First-principles data

Task: estimate the r²SCAN result for Zn substituting for Pt (next to 8 Pt and 4 Rh) in Rh3Pt5 (space group I4/mmm) (20% Zn).
Answer: length of lattice vector a 5.457 angstrom, c-axis length 7.740 angstrom, ⟨d_NN⟩ (dopant site, 12-fold coordination) 2.731 angstrom and change in cell volume per atom -2.000 %

Task: estimate the HSE result for a (10-10) slab of trigonal ordered Ba0.5Sr0.5 (space group P-3m1) (11.0 Å thick layer) (remark: doubtful).
Answer: electronic density of states near the Fermi level (within about 0.2 eV) 1.318 states/eV per atom

Q: What does r2SCAN+D4 give for Bi substituting for Cd in zinc-blende CdSe (space group F-43m) (1 in 16) (remark: doubtful: it includes the strain energy of another functional's geometry)?
A: The substitution energy E_sub is 2.46 eV.

Task: estimate the GGA-PBEsol result for a (11-20) slab of hexagonal LaZnAsN (space group P63mc) (8.0 Å thick layer).
Answer: electronic density of states near the Fermi level (within about 0.2 eV) 0.702 states/eV per atom

Task: estimate the GGA-PBEsol result for the (100) surface of Pr2O2Te (space group I4/mmm) (5.9 Å film).
Answer: computed bandgap energy 0.00 eV
Measurements on bulk Pr2O2Te (I4/mmm) find a band gap of 2.6 eV (powder, diffuse reflectance).

Q: What does HSE give for a (101) slab of tetragonal FePt5Zn4 (space group P4/mmm) (11.1 Å thick layer) (remark: doubtful: it includes the strain energy of another functional's geometry)?
A: The surface energy γ is 1.86 J m⁻².

Q: What does HSE give for a (111) slab of cubic Sc6Sn2O (space group Fm-3m) (10.2 Å thick layer)?
A: The WF is 3.85 eV.

Q: What does optPBE-vdW give for the (010) surface of Ta3Nb2C5 (space group Immm) (8.9 Å film)?
A: The WF is 3.73 eV.